First-principles data

- oxygen (O) (space group P4<sub>1</sub>2<sub>1</sub>2): r2SCAN+D3(BJ) mean atomic volume 18 A^3/atom
- Sr<sub>2</sub>SiGeH<sub>12</sub> (space group R-3m), +1.2% biaxial strain parallel to (0001): GLLB-SC m<sub>e</sub>* 0.36 m₀
- Cu4As6N12O (space group I-43m): DFT (r2SCAN) lattice parameter a 8.389 Å, density 4.994 g/cm3, average distance from each atom to its closest neighbor 1.839 Å, min. N–1NN distance 1.787 Å, largest N–ligand distance in the first coordination shell 2.026 Å
- n = 2 Ruddlesden–Popper Sr<sub>3</sub>Ti<sub>2</sub>O<sub>7</sub>, -4.5% biaxial strain parallel to (110): DFT (r2SCAN) mean atomic volume 12 A^3/atom [measured: unstrained Sr3Ti2O7 (I4/mmm): volume = 12.92 Å³/atom (diffraction)]